Simulation summary

- BaRh₃Cd₂ (P6/mmm): PET-OMAD-S (machine-learned potential) V/N 20 A^3/atom
- COS (R3m): PET-OMat-S+D3(BJ) (machine-learned potential) V/N 21 A^3/atom
- Mg₆Zn₃HgS₂Te₈ (Cm), biaxial ε_∥ = +2%, (100) plane: PET-MAD-S 1.6+D3(BJ) (machine-learned potential) V/N 30 A^3/atom
- Sc₄RhCu₃ (P4/mmm): MACE-MPA-0 (machine-learned potential) V/N 17 A^3/atom
- SrCaTi₄O₁₀ (P1): r2SCAN V/N 13 A^3/atom
- CI₃F₃Ge (C2/m): rVV10 V/N 29 A^3/atom
- Sc₄SnSe₃ (Cmmm), biaxial ε_∥ = -0.75%, (010) plane: PBEsol V/N 21 A^3/atom
- RbSrCl₃ (R3̄): HSE06 V/N 37 A^3/atom
- Ni7AlGe2 (I4/mmm): MACE-MPA-0 (machine-learned potential) V/N 13 A^3/atom
- Ti₂SiGeO₈ (I4̄m2): SevenNet-l3i5+D3(BJ) (machine-learned potential) V/N 10 A^3/atom
- PtO (P6₃mc): r2SCAN V/N 12 A^3/atom [measured: PtO (P42/mmc): volume 12.34 Å³/atom (diffraction)]
- Te₂O₂SeS (Pm): r2SCAN+D3(BJ) V/N 20 A^3/atom
- FeBi₂F₈ (C2/m): PET-OMat-S (machine-learned potential) V/N 15 A^3/atom
- Rh₃Zn₂Sb (P3̄m1): PET-OMAD-S (machine-learned potential) V/N 14 A^3/atom
- V7Cr (I4/mmm): HSE06 V/N 13 A^3/atom
- Gd₂Cu₂S₅ (P4₂/m): r2SCAN V/N 20 A^3/atom